monoclinic Cr₃Mo₄N₇ (space group C2/m, No. 12) by GGA-PBEsol → density of states N(E) averaged over approximately E_F ± 0.4 eV 0.498 states/eV per atom, spin polarization around the Fermi energy 14.54 %, highest spin moment of any atom 2.528 μ_B
HfZrGe2O8 (space group C222) by GGA-PBEsol → formation energy -2.52 eV atom⁻¹
trigonal PdK₂C₂ (space group P3̄m1, No. 164) by HSE06 hybrid DFT → calculated energy band gap 2.26 eV; vs experimental value: optical gap 2.55 eV (at the absorption edge's inflection point, at an unstated temperature, by diffuse reflectance, on a powder)
tetragonal CdSiBi₂ (space group I4̄2d, No. 122) by AM05 → mean atomic volume 33.8 Å3/atom
CsCl-type ruthenium monosilicide (space group Pm3̄m, No. 221), uniaxial [110] strain of -3% by PET-MAD-S 1.6 (machine-learned potential) → E_strained − E_unstrained 11.49 meV atom⁻¹, uniaxial stress (+ tensile, − compressive) -10.04 GPa
orthorhombic ReSnO₅ (space group Amm2, No. 38) by GGA-PBEsol (remark: doubtful) → density of states N(E) averaged over approximately E_F ± 0.4 eV 0.334 states/eV per atom, spin polarization around the Fermi energy 28.23 %
cubic Rb₂PtCl₆ (rubidium hexachloroplatinate) (space group Fm3̄m, No. 225), constrained to the K₂PtCl₆ lattice by PBE0@PBE → calculated E_g (direct) 3.871 eV
tetragonal NbVO₄ (space group P4̄2₁m, No. 113), -1.6% isotropic strain within the (110) plane by GGA-PBEsol → a-axis lattice constant 4.656 Å, c 5.801 Å, mass per unit volume 5.489 g cm⁻³, average nearest-neighbor distance ⟨d_NN⟩ 1.944 Å, shortest Nb–neighbor distance in the first coordination shell 1.946 Å, largest Nb–ligand distance in the first coordination shell 2.040 Å
monoclinic Sn₂Cu₅Ag (space group Pm, No. 6), -2% isotropic strain within the (010) plane by GGA-PBEsol → E_strained − E_unstrained 5.275 meV atom⁻¹, avg. in-plane stress (+ = tension) -3.124 GPa
Tl3SbTe3 (space group R3m) by GGA-PBEsol → elastic stiffness constant C11 27.99 GPa, elastic stiffness constant C12 9.17 GPa, elastic stiffness constant C13 22.54 GPa, elastic stiffness constant C33 25.89 GPa, elastic stiffness constant C44 9.55 GPa
rhombohedral MgSrCl₄ (space group R3̄m, No. 166) by PET-MAD-S 1.6 (machine-learned potential) → elastic stiffness constant C11 40.26 GPa, elastic stiffness constant C12 43.63 GPa, elastic stiffness constant C13 37.55 GPa, elastic stiffness constant C33 54.26 GPa, elastic stiffness constant C44 25.21 GPa
monoclinic ordered ZrS₁.₂₅Te₀.₂₅Se₀.₅ (space group Cm, No. 8) by PET-MAD-S 1.6 (machine-learned potential) → min. optical phonon freq. at Γ (imag. as negative) 60.42 cm-1